CuGaIrTi [#216] by PBEsol -> volume 13.8 Å³ per atom
AgNi7 [#225] by OFR2 -> volume 11.2 Å³ per atom
NaLiTeO4 [I-4], +1.6% uniaxial strain along [110] by PBEsol+D3(BJ) -> volume 15.4 Å³ per atom
HgTiO3 [R-3] by HSE06 -> volume 12.3 Å³ per atom
Hg4S2SeTe [#38] by r2SCAN+SOC -> volume 28.9 Å³ per atom
AlGe2NiSr [#107] by r²SCAN -> volume 19.1 Å³ per atom
RbMgZnBO3Br2 [R3] by PBE0 -> volume 24.1 Å³ per atom
VCoSi [F-43m], +2.4% biaxial strain in the (001) plane by PET-OMat-S (machine-learned potential) -> volume 13.7 Å³ per atom [observed: unstrained VCoSi (Pnma): volume = 12.23 Å³/atom (293 K, diffraction)]